DFT results

Experimentally, unstrained Mg2Ge (cubic, Fm-3m) has a density of 3.09 g/cm³.
Q: What does HSE06 give for antifluorite Mg2Ge (Fm-3m) (+1% uniaxial strain along [001])?
A: The volumetric mass density is 3.088 g cm⁻³, the ⟨dNN⟩ is 2.767 Å, the shortest center-to-vertex distance in the Mg coordination polyhedron is 2.767 Å, the maximum distance from Mg to its first-shell neighbors is 2.767 Å and the avg. transverse strain εT is -0.155 %.

Task: estimate the r²SCAN+D3(BJ) result for monoclinic C₂CdN₂Se₂ (P2₁/c, monoclinic).
Answer: volumetric mass density 3.809 g cm⁻³, ⟨dNN⟩ 1.516 Å, lattice parameter a 5.750 Å, lattice constant b 3.921 Å, cell length c 12.47 Å and ∠(a, c) of the conventional cell 91.29 degrees

Task: estimate the r²SCAN result for tetragonal Pt₈Fe (I4/mmm, tetragonal).
Answer: volumetric mass density 19.82 g cm⁻³, ⟨dNN⟩ 2.723 Å, lattice parameter a 8.329 Å, cell length c 3.904 Å and mean Pt-site bond distance (CN = 12) 2.776 Å

Task: estimate the r²SCAN+rVV10 result for CoAsO4 (Pnc2).
Answer: volumetric mass density 6.260 g cm⁻³, lattice parameter a 4.716 Å, lattice constant b 4.237 Å, cell length c 5.253 Å and d_min(Co–any atom) 1.867 Å

Task: estimate the r²SCAN result for cubic Cu₃Pt (Pm-3m, cubic) ((110) in-plane biaxial strain of +1%).
Answer: volumetric mass density 12.67 g cm⁻³, ⟨dNN⟩ 2.581 Å, shortest center-to-vertex distance in the Pt coordination polyhedron 2.581 Å, maximum distance from Pt to its first-shell neighbors 2.632 Å and perpendicular strain ε⊥ along the (110) normal -0.930 %

Task: estimate the PBEsol result for orthorhombic Au₃Cu₂Ge (Cmmm, orthorhombic).
Answer: volumetric mass density 14.41 g cm⁻³, ⟨dNN⟩ 2.662 Å, lattice parameter a 4.267 Å, lattice constant b 12.97 Å, cell length c 3.292 Å and mean Ge-site bond distance (CN = 12) 2.840 Å

Q: What does PBEsol give for NbVFe6 (P-6m2)?
A: The volumetric mass density is 8.837 g cm⁻³, the ⟨dNN⟩ is 2.453 Å, the lattice parameter a is 5.045 Å, the cell length c is 4.082 Å and the mean Fe-site bond distance (CN = 12) is 2.510 Å.

Q: What does r²SCAN give for orthorhombic dinickel nitride (Ni₂N) (Pbcn, orthorhombic)?
A: The volumetric mass density is 7.769 g cm⁻³, the ⟨dNN⟩ is 1.867 Å, the lattice parameter a is 4.184 Å, the lattice constant b is 5.611 Å, the cell length c is 4.785 Å and the mean Ni-site bond distance (CN = 3) is 1.921 Å.

Q: What does PBEsol give for LiHg2GaSe4 (I-4)?
A: The volumetric mass density is 6.370 g cm⁻³, the ⟨dNN⟩ is 2.497 Å, the lattice parameter a is 5.893 Å, the cell length c is 11.91 Å and the mean Ga-site bond distance (CN = 4) is 2.430 Å.

Q: What does r²SCAN give for hexagonal Co₂B₃ (P6₃/mmc, hexagonal)?
A: The volumetric mass density is 6.288 g cm⁻³, the ⟨dNN⟩ is 1.946 Å, the lattice parameter a is 2.856 Å, the cell length c is 11.23 Å and the mean Co-site bond distance (CN = 7) is 2.035 Å.

Q: What does r²SCAN give for orthorhombic InCa₂ (Cmcm, orthorhombic) (at 1.5 GPa)?
A: The volumetric mass density is 3.529 g cm⁻³, the ⟨dNN⟩ is 3.248 Å, the shortest center-to-vertex distance in the In coordination polyhedron is 3.151 Å and the maximum distance from In to its first-shell neighbors is 3.977 Å.

Task: estimate the r²SCAN result for monoclinic HgMg₄S₄Te (Cm, monoclinic).
Answer: volumetric mass density 3.689 g cm⁻³, ⟨dNN⟩ 2.497 Å, lattice parameter a 13.71 Å, lattice constant b 4.160 Å, cell length c 10.13 Å and ∠(a, c) of the conventional cell 120.4 degrees

Task: estimate the PBEsol result for GdCoGe3 (Cmmm).
Answer: volumetric mass density 8.136 g cm⁻³, ⟨dNN⟩ 2.437 Å, lattice parameter a 4.068 Å, lattice constant b 21.41 Å, cell length c 4.069 Å and d_min(Co–any atom) 2.262 Å

Task: estimate the r²SCAN result for orthorhombic VWNb₂O₈ (Cmmm, orthorhombic) (remark: not the ground state).
Answer: volumetric mass density 6.721 g cm⁻³, ⟨dNN⟩ 1.960 Å, lattice parameter a 6.741 Å, lattice constant b 6.814 Å, cell length c 5.902 Å and mean V-site bond distance (CN = 6) 2.034 Å

Experiment gives Ga3Sc (Pm-3m) a = 4.095 Å (diffraction).
Q: What does PBEsol give for AuCu3-type Ga₃Sc?
A: The volumetric mass density is 6.358 g cm⁻³, the ⟨dNN⟩ is 2.863 Å, the lattice parameter a is 4.049 Å and the mean Sc-site bond distance (CN = 12) is 2.863 Å.

Q: What does HSE06+D3 give for C2N4O4Te3 (C2/c)?
A: The volumetric mass density is 3.562 g cm⁻³, the ⟨dNN⟩ is 1.505 Å, the lattice parameter a is 14.36 Å, the lattice constant b is 9.143 Å, the cell length c is 9.196 Å and the ∠(a, c) of the conventional cell is 125.5 degrees.

Q: What does r²SCAN give for hexagonal ZnRbCO₃F (P-6m2, hexagonal)?
A: The volumetric mass density is 4.092 g cm⁻³, the ⟨dNN⟩ is 1.727 Å, the lattice parameter a is 5.015 Å, the cell length c is 4.283 Å and the mean Zn-site bond distance (CN = 8) is 2.420 Å.

Task: estimate the r²SCAN result for Y2Zr2BiSb (I4mm).
Answer: volumetric mass density 7.361 g cm⁻³ and ⟨dNN⟩ 3.093 Å

Task: estimate the r²SCAN+D3(BJ) result for monoclinic PtMoSe₃Te (Cm, monoclinic).
Answer: volumetric mass density 8.119 g cm⁻³, ⟨dNN⟩ 2.516 Å, lattice parameter a 13.65 Å, lattice constant b 3.579 Å, cell length c 6.140 Å and ∠(a, c) of the conventional cell 116.7 degrees

Q: What does r²SCAN+D3(BJ) give for rhombohedral COSe (R3m, rhombohedral)?
A: The volumetric mass density is 2.569 g cm⁻³, the ⟨dNN⟩ is 1.339 Å, the lattice parameter a is 6.328 Å, the cell length c is 5.981 Å and the first-shell ⟨d⟩ at the Se site is 1.703 Å.

Q: What does PBEsol give for monoclinic Rh₄AgPt₃ (P2/m, monoclinic)?
A: The volumetric mass density is 15.79 g cm⁻³, the ⟨dNN⟩ is 2.683 Å, the lattice parameter a is 5.481 Å, the lattice constant b is 2.727 Å, the cell length c is 7.770 Å and the ∠(a, c) of the conventional cell is 90.18 degrees.

Task: estimate the r²SCAN result for NbMn3Pd12 (P4/mmm).
Answer: volumetric mass density 10.61 g cm⁻³, ⟨dNN⟩ 2.747 Å, lattice parameter a 3.919 Å, cell length c 15.64 Å and mean Nb-site bond distance (CN = 12) 2.757 Å

Task: estimate the r²SCAN result for cubic Pb₄Pd₇NiHf₄ (P-43m, cubic).
Answer: volumetric mass density 13.47 g cm⁻³, ⟨dNN⟩ 2.841 Å, lattice parameter a 6.613 Å and mean Pb-site bond distance (CN = 14) 3.054 Å

Task: estimate the PBEsol result for orthorhombic Ru₃CoMn₂Ca₃As₆ (F222, orthorhombic).
Answer: volumetric mass density 6.753 g cm⁻³, ⟨dNN⟩ 2.527 Å, lattice parameter a 5.688 Å, lattice constant b 10.52 Å, cell length c 17.13 Å and first-shell ⟨d⟩ at the As site 2.433 Å

Q: What does PBEsol give for tetragonal SnZn₂Co₄Fe (P4/mmm, tetragonal)?
A: The volumetric mass density is 9.380 g cm⁻³, the ⟨dNN⟩ is 2.471 Å, the lattice parameter a is 4.047 Å, the cell length c is 5.847 Å and the mean Co-site bond distance (CN = 14) is 2.663 Å.

Task: estimate the r²SCAN result for tetragonal MoHfCa₃O₇ (I4mm, tetragonal).
Answer: volumetric mass density 5.301 g cm⁻³, ⟨dNN⟩ 2.103 Å, lattice parameter a 3.973 Å, cell length c 20.11 Å and mean Mo-site bond distance (CN = 6) 1.998 Å

Task: estimate the r²SCAN result for orthorhombic AgAuTa₂ (Pmma, orthorhombic).
Answer: volumetric mass density 15.70 g cm⁻³, ⟨dNN⟩ 2.789 Å, lattice parameter a 4.814 Å, lattice constant b 4.819 Å, cell length c 6.078 Å and mean Ta-site bond distance (CN = 14) 3.037 Å

Q: What does r²SCAN give for trigonal Ti₂SiWC₄ (P3m1, trigonal)?
A: The volumetric mass density is 5.975 g cm⁻³, the ⟨dNN⟩ is 1.970 Å, the lattice parameter a is 3.228 Å, the cell length c is 21.91 Å and the mean W-site bond distance (CN = 4) is 2.033 Å.

Q: What does r²SCAN give for monoclinic Zn₄Cd₂Sc₈MgCa (P2/m, monoclinic)?
A: The volumetric mass density is 4.446 g cm⁻³, the ⟨dNN⟩ is 2.930 Å, the lattice parameter a is 8.554 Å, the lattice constant b is 4.905 Å, the cell length c is 8.614 Å and the ∠(a, c) of the conventional cell is 109.8 degrees.

Q: What does r²SCAN+rVV10 give for monoclinic Ge₂SeTe (Cm, monoclinic)?
A: The volumetric mass density is 5.602 g cm⁻³, the ⟨dNN⟩ is 2.597 Å, the lattice parameter a is 11.42 Å, the lattice constant b is 3.997 Å, the cell length c is 4.571 Å and the ∠(a, c) of the conventional cell is 91.85 degrees.

Task: estimate the HSE06 result for rhombohedral MoCs₃O₃H₃ (R3, rhombohedral) ([1-100] axis strained uniaxially by +2%).
Answer: volumetric mass density 4.339 g cm⁻³ and ⟨dNN⟩ 2.162 Å

Q: What does r²SCAN give for Co3Sn2Sb (P4/mmm)?
A: The volumetric mass density is 9.299 g cm⁻³, the ⟨dNN⟩ is 2.743 Å, the lattice parameter a is 3.175 Å, the cell length c is 9.492 Å and the mean Co-site bond distance (CN = 12) is 2.887 Å.